Simulation summary

PBEsol predicts that tetragonal AgNiSn in I4/mmm has an average volume per atom of 16 Å^3/atom.
MACE-MPA-0 (machine-learned potential) gives rhombohedral ZrMoN2 in R-3m an average volume per atom of 11 Å^3/atom.
PBEsol predicts that trigonal Ga2NP in P3m1 has an average volume per atom of 15 Å^3/atom.
PBEsol gives YSc2InN4 in R3m a calculated minimum direct band gap of 1.482 eV.
MACE-MPA-0 (machine-learned potential) predicts that LiBC in P63/mmc has an E_form of -0.4 eV atom⁻¹.
PBE+D3(BJ) predicts that trigonal Al2InGa3As6 in P31m (+0.8% (0001) biaxial strain) has a hole eff. mass (directional harmonic avg.) of 0.115 m0.
PBE gives tetragonal Pb2ZrTiO6 in P4mm (-2% [001] uniaxial strain) a strain energy Es of 0.726 meV per atom and a longitudinal stress in uniaxial tension (+) or compression (−) of -0.710 GPa.
SevenNet-l3i5 (machine-learned potential) gives trigonal SnGeSSe in P3m1 an average volume per atom of 27 Å^3/atom.
PBE predicts that monoclinic Hf3ZrC2N2 in C2/m (-1.2% (001) biaxial strain) has an average volume per atom of 12 Å^3/atom.
PBEsol gives orthorhombic ZrS2 in Pca21 an average volume per atom of 19 Å^3/atom.
In experiments on unstrained Bi2Te3 (R-3m), the volume is 33.95 Å³/atom (diffraction). GFN1-xTB (tight binding) gives rhombohedral Bi2Te3 in R-3m (-0.75% (0001) biaxial strain) an average volume per atom of 30 Å^3/atom.
MACE-MPA-0 (machine-learned potential) predicts that rhombohedral Ni3Pd in R-3m has an average volume per atom of 12 Å^3/atom.
LDA gives Zr2Sn2S5Se3 in Pm an average volume per atom of 23 Å^3/atom.
PET-OMAD-S (machine-learned potential) predicts that tetragonal HfTiO4 in I-4m2 (+2% [001] uniaxial strain) has a lowest Γ-point phonon frequency excluding acoustic modes (imaginary reported as negative) of -53.94 cm-1.
r2SCAN predicts that MgLaLuO4 in I4mm has a calculated bandgap of 3.4 eV.
MACE-MPA-0 (machine-learned potential) predicts that Ir2Si in P63/mmc (remark: without LO-TO splitting) has a highest Γ-point phonon frequency of 319 cm-1.
PBE predicts that triclinic LiAuS2 in P-1 (P-1 chemical order, 64% hetero-pairs) (remark: doubtful) has a hole eff. mass (directional harmonic avg.) of 1.813 m0.
PBEsol predicts that orthorhombic MnFe3 in Cmmm has an average volume per atom of 11 Å^3/atom.
In the lab, InTe (tetragonal, I4/mcm) shows a density of 6.29 g/cm³. PBE gives hexagonal InTe in P63/mmc a volumetric mass density of 6.468 g/cm^3, a mean nearest-neighbour distance of 3.150 Å, an a-axis length of 4.328 Å, a lattice parameter c of 7.672 Å and a min. NN distance for In of 3.150 Å.
SevenNet-0 (machine-learned potential) gives hexagonal CaHgOS in P63mc (-1.6% (0001) biaxial strain) an average volume per atom of 20 Å^3/atom.
PET-OMAD-S (machine-learned potential) predicts that monoclinic TaNbN2 in Pc has a K0 of 306 GPa.
GLLB-SC gives orthorhombic Hf2GeSiO8 in Cmm2 (+5.4% [001]/[100] shear strain) a conduction-band effective mass of 0.59 m0.
r2SCAN gives Mn4N in Pm-3m (remark: doubtful) a longitudinal wave speed cL in a polycrystal of 5.569 km s⁻¹, a vt (polycrystal) of 2.958 km s⁻¹ and a Debye temperature ΘD from the average sound velocity of 421.7 K.
r2SCAN gives rock-salt CdTe in Fm-3m a D(E) averaged from about 0.2 eV below to about 0.2 eV above EF of 0.339 states/eV per atom and a mean magnitude of the group velocity on the Fermi surface of 5.103 10⁵ m/s.
PBEsol predicts that HfZrSi2O8 in I-4m2 has a hole eff. mass (directional harmonic avg.) of 2.386 m0.
PBEsol gives Bi2O2Se in I4/mmm (remark: without LO-TO splitting) a highest Γ-point phonon frequency of 433 cm-1.
PBE gives orthorhombic Sn2GeSiTe8 in Pmmm a D(E) averaged from about 0.4 eV below to about 0.4 eV above EF of 0.825 states/eV per atom.
r2SCAN predicts that tetragonal LiFe2BiO4 in P4/nmm has a max. atomic spin moment ms of 3.590 μ_B.
SevenNet-0 (machine-learned potential) predicts that Pt2NiCu3 in Cm has a G_Hill of 55.53 GPa, a Young's modulus E in the Hill approximation of 152.3 GPa, a ν_VRH of 0.371, a longitudinal wave speed cL in a polycrystal of 4.471 km s⁻¹, a vt (polycrystal) of 2.022 km s⁻¹ and a Debye temperature ΘD from the average sound velocity of 288.4 K.
PBE+D3(BJ) predicts that rhombohedral In8TeSSe6 in R3m (-2% (0001) biaxial strain) has a conduction-band effective mass of 0.10 m0.
r2SCAN predicts that trigonal Ga2AlP2Sb in P3m1 has a calculated minimum direct band gap of 0.243 eV.
HSEsol predicts that Sn8Se7Te in C2/m has a calculated bandgap of 0.0 eV.